First-principles data

Within HSE12s, Ge4SeTe3 [Pm] (+1.6% uniaxial strain along [100]) is found to have a computed smallest direct gap of 0.626 eV.
C₂H₅N₃O₃ [No. 9] was studied in evGW0@r2SCAN, where its computed smallest direct gap equals 6.846 eV.
the rubidium bismuth chloride RbBiCl₆ [No. 166] (constrained to the CsBiCl₆ lattice) was studied in WC, where its computed smallest direct gap equals 0.879 eV.
α-niobium dioxide [No. 88] ((001) in-plane biaxial strain of +1%, no out-of-plane cell relaxation) was studied in DSH, where its computed smallest direct gap equals 1.728 eV.
Within r²SCAN, the yttrium aluminum oxide Y₃AlO₆ [No. 146] (6 GPa) is found to have a computed smallest direct gap of 5.321 eV.
Within HSE, M-type lutetium tantalate (+2% equibiaxial strain in (100)) is found to have a computed smallest direct gap of 5.923 eV, a hole mass (harmonic mean over directions) of 1.651 m_e, an energy relative to the unstrained cell of 9.281 meV/atom and a mean in-plane stress, positive in tension of 6.027 GPa.
Within HSE, Pb2Mg4SSe5 [P3m1] (on the lattice of Pb2Cd4SSe5) is found to have a computed smallest direct gap of 1.950 eV.
Mg2ZnSe2Te [I-4m2] was studied in RS-DDH, where its computed smallest direct gap equals 2.840 eV.
Within DD-PBE0, carbonyl sulfide [No. 160] is found to have a computed smallest direct gap of 8.704 eV.
Within sX-LDA, C10H10Br2N2Pd [C2/m] is found to have a computed smallest direct gap of 3.344 eV.
Within r²SCAN, the gallium aluminum sulfide GaAl₂S₃ [No. 12] is found to have a computed smallest direct gap of 2.566 eV.
RbSrCl3 [P4/mbm] was studied in GGA-PBEsol, where its computed smallest direct gap equals 4.884 eV.
ordered BeSn₀.₅Ge₀.₅P₀.₅As₁.₅ [No. 1] was studied in GGA-PBEsol, where its computed smallest direct gap equals 0.852 eV.
Within rev-vdW-DF2, ordered W₀.₅Mo₀.₅Te₂ [No. 38] is found to have a computed smallest direct gap of 1.010 eV.
coesite (silica) [No. 15] (-1.6% equibiaxial strain in (010)) was studied in HSE, where its computed smallest direct gap equals 8.010 eV, its energy relative to the unstrained cell equals 5.234 meV/atom and its mean in-plane stress, positive in tension equals -4.172 GPa. Experiment gives unstrained SiO2 (P42/mnm) an optical gap of 8.75 eV (single crystal, 290 K, optical absorption threshold).
Rb₂TeCl₄Br₂ [No. 139] (+0.8% uniaxial strain parallel to [110]) was studied in PBEsol+D3, where its computed smallest direct gap equals 2.580 eV.